Simulation summary

Sc₂GeC (R3m, #160) by HSE06 → density of states within about 0.2 eV of the Fermi level 0.188 states/eV per atom, mean Fermi velocity 8.455 10⁵ m/s, shear modulus (Hill average) 69.96 GPa, Young's modulus (Hill average) 172.4 GPa, elastic constant C11 220.5 GPa, elastic constant C12 66.46 GPa
TiNbPtAl5 (Pmm2) by PBEsol → density of states within about 0.2 eV of the Fermi level 0.492 states/eV per atom, shear modulus (Hill average) 84.51 GPa, Young's modulus (Hill average) 210.3 GPa, Poisson's ratio (Hill average) 0.244, longitudinal speed of sound in a polycrystal 6.290 km/s, transverse speed of sound in a polycrystal 3.659 km/s
Na₂MoBr₆ (R3̄, #148), -1.5% uniaxial strain along [11-20] by r2SCAN → density of states within about 0.2 eV of the Fermi level 0.382 states/eV per atom, spin polarisation near the Fermi level 100 %, largest spin moment on one atom 1.685 μB
NiNbP2 (P63/mmc) by HSE06 → density of states within about 0.2 eV of the Fermi level 0.303 states/eV per atom
HfSnS₂Te₂ (P3m1, #156) by r2SCAN → density of states within about 0.2 eV of the Fermi level 0.176 states/eV per atom
ordered Si₀.₅Ge₀.₂₅Sn₀.₂₅ (R3m, #160), at 8 GPa by r2SCAN → density of states within about 0.2 eV of the Fermi level 0.062 states/eV per atom
Ni2Zn2Ge (P-3m1) by r2SCAN → density of states within about 0.2 eV of the Fermi level 0.419 states/eV per atom, Drude plasma energy (mean over directions) 6.178 eV, Drude plasma energy (in the basal plane) 6.676 eV, Drude plasma energy (along c) 5.039 eV, resistivity times mean free path, ρλ (mean over directions) 9.019 10⁻¹⁶ Ω m², resistivity times mean free path, ρλ (in the basal plane) 7.943 10⁻¹⁶ Ω m²
Zr₃Ga (Pm3̄n, #223) by MS2 → density of states within about 0.2 eV of the Fermi level 1.082 states/eV per atom
Rh₅Cu (P4/mmm, #123), at 16 GPa by r2SCAN → density of states within about 0.2 eV of the Fermi level 1.159 states/eV per atom
YCuSi (P4/nmm, #129) by PBEsol → density of states within about 0.2 eV of the Fermi level 0.391 states/eV per atom, shear modulus (Hill average) 62.76 GPa, Young's modulus (Hill average) 156.5 GPa, elastic constant C11 183.4 GPa, elastic constant C12 45.09 GPa, elastic constant C13 75.28 GPa
Zr₃TiP₂Te₄ (Pm, #6) by rVV10 → density of states within about 0.2 eV of the Fermi level 0.453 states/eV per atom, shear modulus (Hill average) 27.24 GPa, Young's modulus (Hill average) 68.23 GPa, Poisson's ratio (Hill average) 0.252
YPt₄In (F4̄3m, #216) by LDA → density of states within about 0.2 eV of the Fermi level 0.566 states/eV per atom
WC-type molybdenum mononitride by LDA → density of states within about 0.2 eV of the Fermi level 0.522 states/eV per atom, mean Fermi velocity 6.487 10⁵ m/s
Cr₂IrAu₅ (I4/mmm, #139) by PBEsol → density of states within about 0.2 eV of the Fermi level 0.657 states/eV per atom, spin polarisation near the Fermi level 71.05 %, largest spin moment on one atom 3.541 μB
Rh₈PdPt (P4/m, #83) by r2SCAN+SOC → density of states within about 0.2 eV of the Fermi level 1.425 states/eV per atom
RuCuAl (P-3m1) by rVV10 → density of states within about 0.2 eV of the Fermi level 0.604 states/eV per atom
Er₂BiTe (R3̄m, #166), at 4.5 GPa by MS-PBEl → density of states within about 0.2 eV of the Fermi level 3.386 states/eV per atom, mean Fermi velocity 0.571 10⁵ m/s, spin polarisation near the Fermi level -95.14 %, largest spin moment on one atom 2.582 μB
ZrIr₂Li (P4/mmm, #123), on the lattice of ZrIr2Zn by LDA → density of states within about 0.2 eV of the Fermi level 0.560 states/eV per atom
PdAlSb (F-43m) by optPBE-vdW → density of states within about 0.2 eV of the Fermi level 0.302 states/eV per atom, mean Fermi velocity 8.535 10⁵ m/s
Zr₄CN (I4̄m2, #119), on the lattice of Ti4CN by AM05 → density of states within about 0.2 eV of the Fermi level 0.433 states/eV per atom
Hf₄AgC₂S (P6̄m2, #187) by PBEsol → density of states within about 0.2 eV of the Fermi level 0.502 states/eV per atom
SrCaMg₄Ga₂Sn₂ (Amm2, #38) by LDA → density of states within about 0.2 eV of the Fermi level 0.296 states/eV per atom
rock-salt TiN (Fm-3m), -1% biaxial strain in the (111) plane by LAK → density of states within about 0.2 eV of the Fermi level 0.418 states/eV per atom, mean Fermi velocity 7.120 10⁵ m/s, energy relative to the unstrained cell 3.315 meV/atom, mean in-plane stress, positive in tension -6.172 GPa
NbWSi (Fmmm, #69) by PBEsol → density of states within about 0.2 eV of the Fermi level 0.783 states/eV per atom, shear modulus (Hill average) 118.8 GPa, Young's modulus (Hill average) 307.0 GPa, Drude plasma energy (mean over directions) 4.368 eV, resistivity times mean free path, ρλ (mean over directions) 10.82 10⁻¹⁶ Ω m², Poisson's ratio (Hill average) 0.292
Mn2AlSi2 (P-3m1) by rMS-RPBEl (remark: not the ground state) → density of states within about 0.2 eV of the Fermi level 0.441 states/eV per atom, spin polarisation near the Fermi level -50.58 %, largest spin moment on one atom 2.197 μB
CaCo₂P₂ (I4/mmm, #139) by r2SCAN+rVV10 → density of states within about 0.2 eV of the Fermi level 0.428 states/eV per atom, spin polarisation near the Fermi level 20.69 %, largest spin moment on one atom 0.721 μB; vs experimental value: ordered moment = 0.32 μB (collapsed tetragonal, powder, for Co, neutron diffraction)
WCoCu (Imm2, #44) by PBEsol → density of states within about 0.2 eV of the Fermi level 0.627 states/eV per atom, mean Fermi velocity 3.830 10⁵ m/s, shear modulus (Hill average) 100.5 GPa, Young's modulus (Hill average) 267.8 GPa, Poisson's ratio (Hill average) 0.332, longitudinal speed of sound in a polycrystal 5.375 km/s
ZrRuAuZn (I4̄m2, #119) by PBEsol → density of states within about 0.2 eV of the Fermi level 0.412 states/eV per atom, mean Fermi velocity 5.443 10⁵ m/s, shear modulus (Hill average) 55.77 GPa, Young's modulus (Hill average) 151.6 GPa, elastic constant C11 211.0 GPa, elastic constant C12 165.2 GPa
YScIn₂N₄ (Cmmm, #65) by rVV10 → density of states within about 0.2 eV of the Fermi level 0.032 states/eV per atom
Hf2CrN (Immm) by LDA → density of states within about 0.2 eV of the Fermi level 0.822 states/eV per atom, mean Fermi velocity 2.439 10⁵ m/s, largest spin moment on one atom 0.000 μB
TiRu₇ (Cmm2, #35) by rev-vdW-DF2 → density of states within about 0.2 eV of the Fermi level 0.903 states/eV per atom
IrPt2 (P-3m1) by LDA → density of states within about 0.2 eV of the Fermi level 1.458 states/eV per atom, mean Fermi velocity 4.089 10⁵ m/s